Calculated properties

Ta2V3Si (space group P63/mmc, #194) / linear response in r2SCAN / electron-phonon mass enhancement parameter λ at the r2SCAN level: 0.85
HgCd2 (space group I4/mmm, #139) / linear response in r2SCAN / electron-phonon mass enhancement parameter λ at the r2SCAN level: 0.78
PtAu3Ga2 (space group Cmc21) / linear response in r2SCAN / electron-phonon mass enhancement parameter λ at the r2SCAN level: 0.61
Ti4CO (space group I41md, #109) / linear response in r2SCAN / electron-phonon mass enhancement parameter λ at the r2SCAN level: 0.26
Ta5W11 (space group Pm) / linear response in r2SCAN / electron-phonon mass enhancement parameter λ at the r2SCAN level: 0.18
Pr3Pt8Ga3 (space group Immm) / linear response in r2SCAN / electron-phonon mass enhancement parameter λ at the r2SCAN level: 0.87
Nd3Rh3Si (space group C2/m, #12) / linear response in r2SCAN / electron-phonon mass enhancement parameter λ at the r2SCAN level: 0.43
LaRh2Si2 (space group I4/mmm, #139) / linear response in r2SCAN / electron-phonon mass enhancement parameter λ at the r2SCAN level: 0.43
Zr2BeAs (space group P21/m, #11) / linear response in r2SCAN / electron-phonon mass enhancement parameter λ at the r2SCAN level: 0.30
Sc2AsSe (space group P63/mmc) / linear response in r2SCAN / electron-phonon mass enhancement parameter λ at the r2SCAN level: 0.28
Nb2AlC MAX phase / linear response in r2SCAN / electron-phonon mass enhancement parameter λ at the r2SCAN level: 0.35
Sc2BC2 (space group I4/mmm) / linear response in r2SCAN / electron-phonon mass enhancement parameter λ at the r2SCAN level: 0.31
Lu3Pd4 (space group R-3) / linear response in r2SCAN / electron-phonon mass enhancement parameter λ at the r2SCAN level: 0.24
NiZnGa (space group P42/mmc, #131) / linear response in r2SCAN / electron-phonon mass enhancement parameter λ at the r2SCAN level: 0.25
Sc6BeTe2 (space group P-62m) / linear response in r2SCAN / electron-phonon mass enhancement parameter λ at the r2SCAN level: 0.55
Zr (zirconium) (space group Fm-3m, #225) / linear response in r2SCAN / electron-phonon mass enhancement parameter λ at the r2SCAN level: 1.28; vs experiment: Zr (hcp, P63/mmc): electron–phonon coupling constant = 0.41 (by McMillan's formula, Coulomb pseudopotential taken as 0.13)
monoclinic Nb6C5 / linear response in r2SCAN / electron-phonon mass enhancement parameter λ at the r2SCAN level: 0.54
Mg3Ag3Ga8 (space group Immm, #71) / linear response in r2SCAN / electron-phonon mass enhancement parameter λ at the r2SCAN level: 0.41
LaRhSi (space group P213, #198) / linear response in r2SCAN / electron-phonon mass enhancement parameter λ at the r2SCAN level: 0.32
ullmannite-type PdSbTe / linear response in r2SCAN / electron-phonon mass enhancement parameter λ at the r2SCAN level: 0.34
La2Te (space group I4/mmm, #139) / linear response in r2SCAN / electron-phonon mass enhancement parameter λ at the r2SCAN level: 0.69
ThPtGa (space group P-62m) / linear response in r2SCAN / electron-phonon mass enhancement parameter λ at the r2SCAN level: 0.34
kotulskite (palladium monotelluride) / linear response in r2SCAN / electron-phonon mass enhancement parameter λ at the r2SCAN level: 0.92; vs experiment: electron–phonon coupling constant = 0.7 (polycrystal, by McMillan's formula, McMillan formula from Tc and a Debye temperature of 200 K)
Pd3B (space group Pnma) / linear response in r2SCAN / electron-phonon mass enhancement parameter λ at the r2SCAN level: 0.28
La2Pd2In (space group P4/mbm) / linear response in r2SCAN / electron-phonon mass enhancement parameter λ at the r2SCAN level: 0.59
CaNiBN (space group P4/nmm, #129) / linear response in r2SCAN / electron-phonon mass enhancement parameter λ at the r2SCAN level: 0.37
Cu5As (space group Cmmm) / linear response in r2SCAN / electron-phonon mass enhancement parameter λ at the r2SCAN level: 0.35
ZrNb2C3 (space group P-3m1, #164) / linear response in r2SCAN / electron-phonon mass enhancement parameter λ at the r2SCAN level: 0.72
rhombohedral LaCuO3 / linear response in r2SCAN / electron-phonon mass enhancement parameter λ at the r2SCAN level: 0.40
HfZr2Ge2 (space group P4/mbm) / linear response in r2SCAN / electron-phonon mass enhancement parameter λ at the r2SCAN level: 0.43
Ru7B3 (space group P63mc, #186) / linear response in r2SCAN / electron-phonon mass enhancement parameter λ at the r2SCAN level: 0.95; vs experiment: electron–phonon coupling constant = 0.48 (hexagonal Ru7B3, ceramic, by McMillan's formula, specific heat and Tc)
Nb5Sb4 (space group I4/m, #87) / linear response in r2SCAN / electron-phonon mass enhancement parameter λ at the r2SCAN level: 0.37